DFT results

Calculations on Pb2CGe (space group P3m1) with revPBE yield an atomic volume of 27.4 Å^3/atom.
With DFT (PBEsol), we obtain for MgCd₂PAs (space group P3m1) (+3.6% uniaxial strain along [11-20]) an atomic volume of 21.2 Å^3/atom.
With DFT (PBEsol), we obtain for K₂La₂SiC₃O₁₂ (space group Pm) (+2.25% biaxial strain in the (001) plane) an atomic volume of 14.1 Å^3/atom.
Calculations on PbSi₇C₈ (space group P3m1) (at 10 GPa) with DFT (r2SCAN) yield an atomic volume of 10.7 Å^3/atom.
With LAK, we obtain for Au (space group Fm-3m) an atomic volume of 19.3 Å^3/atom. As measured, Au (Fm-3m) has a volume of 16.88 Å³/atom (293 K, diffraction).
Calculations on wurtzite CdSe with Stillinger-Weber (force field) yield an atomic volume of 27.7 Å^3/atom. Experiment gives CdSe (P63mc) a volume of 28.05 Å³/atom (diffraction).
Calculations on PbTiCSn (space group P3m1) with DFT (PBEsol) yield an atomic volume of 20.8 Å^3/atom.
With Stillinger-Weber (force field), we obtain for Zn₃SSeTe (space group Cm) (-1.6% uniaxial strain along [010]) an atomic volume of 23.6 Å^3/atom.
Calculations on hcp Cr with TPSS yield an atomic volume of 11.5 Å^3/atom. When Cr (Im-3m) is measured, the volume is 11.99 Å³/atom (diffraction).
With DFT (r2SCAN), we obtain for L12 Pt₃Sn (space group Pm3̄m) (at 4 GPa) an atomic volume of 16.1 Å^3/atom. In experiments on Pt3Sn (Pm-3m) at ambient pressure, the volume is 16.00 Å³/atom (diffraction).
Calculations on LiCo₂VO₆ (space group C2/m) with PBE+U yield an atomic volume of 10.5 Å^3/atom.
With DFT (PBE), we obtain for TaWMoN₃ (space group R3) (-0.75% biaxial strain in the (0001) plane) an atomic volume of 10.4 Å^3/atom.
Calculations on Sc₅AlN₆ (space group C2/m) (-0.5% biaxial strain in the (001) plane) with DFT (PBEsol) yield an atomic volume of 10.7 Å^3/atom.
With DFT (PBEsol), we obtain for Cs2AgAlF6 (space group Fm-3m) an atomic volume of 16.1 Å^3/atom.
Calculations on Pd₂CuIn (space group P6̄m2) (at 4 GPa) with DFT (r2SCAN) yield an atomic volume of 15.5 Å^3/atom.
Calculations on MgZn5S4Te2 (space group P3m1) with DFT (PBEsol) yield an atomic volume of 22.6 Å^3/atom.
Calculations on BN (space group Fmm2) (+2.4% uniaxial strain along [100]) with GFN1-xTB (tight binding) yield an atomic volume of 9.4 Å^3/atom. When unstrained BN (F-43m) is measured, the volume is 5.91 Å³/atom (diffraction).
With DFT (PBEsol), we obtain for rock-salt HfN (space group Fm-3m) an atomic volume of 11.3 Å^3/atom. Measurements on HfN (Fm-3m) find a volume of 11.53 Å³/atom (diffraction).
Calculations on calcium-ferrite-type CaCo₂O₄ (-0.5% uniaxial strain along [100]) with DFT (PBEsol) yield an atomic volume of 9.1 Å^3/atom.
With rigid-ion Morse (force field), we obtain for cubic CaZrO₃ (space group Pm3̄m) (started as Cmmm) an atomic volume of 14.0 Å^3/atom. Measurements on it find a volume of 12.99 Å³/atom (diffraction).
With DFT (PBE), we obtain for ScGaAl₂N₄ (space group Pm) an atomic volume of 11.9 Å^3/atom.
Calculations on Sn (space group Pmmn) with PET-OMat-S (machine-learned potential) yield an atomic volume of 27.9 Å^3/atom. As measured, Sn (I41/amd) has a volume of 27.05 Å³/atom (diffraction).
With PET-OMat-S+D3(BJ) (machine-learned potential), we obtain for Ba3SrO4 (space group Pm-3m) an atomic volume of 20.6 Å^3/atom.
With PET-OMAD-S (machine-learned potential), we obtain for BAlAsSb (space group R3m) an atomic volume of 20.3 Å^3/atom.
With vdW-DF2, we obtain for MoN (space group P6₃/mmc) an atomic volume of 10.9 Å^3/atom. As measured, MoN (P63mc) has a volume of 10.01 Å³/atom (diffraction).
Calculations on WMoSe₂Te₂ (space group P3m1) with PBE+D3(BJ) yield an atomic volume of 21.9 Å^3/atom.
With DFT (PBEsol), we obtain for thiospinel NiCo₂S₄ an atomic volume of 13.9 Å^3/atom.
With PET-OMAD-S (machine-learned potential), we obtain for Pt₃PdSi₄ (space group Pm) (+1.5% uniaxial strain along [100]) an atomic volume of 14.9 Å^3/atom.
With GFN1-xTB (tight binding), we obtain for ω-Ti an atomic volume of 18.3 Å^3/atom. Measurements on Ti (P63/mmc) find a volume of 17.64 Å³/atom (diffraction).
Calculations on RuRhAl₂ (space group P2/m) (P2/m order) with SevenNet-l3i5 (machine-learned potential) yield an atomic volume of 13.5 Å^3/atom.
With DFT (PBEsol), we obtain for Nb₂TiRe (space group P2/m) (+2.4% biaxial strain in the (001) plane) an atomic volume of 16.6 Å^3/atom.
Calculations on SnC (space group P6₃mc) (at 8 GPa) with DFT (r2SCAN) yield an atomic volume of 15.3 Å^3/atom.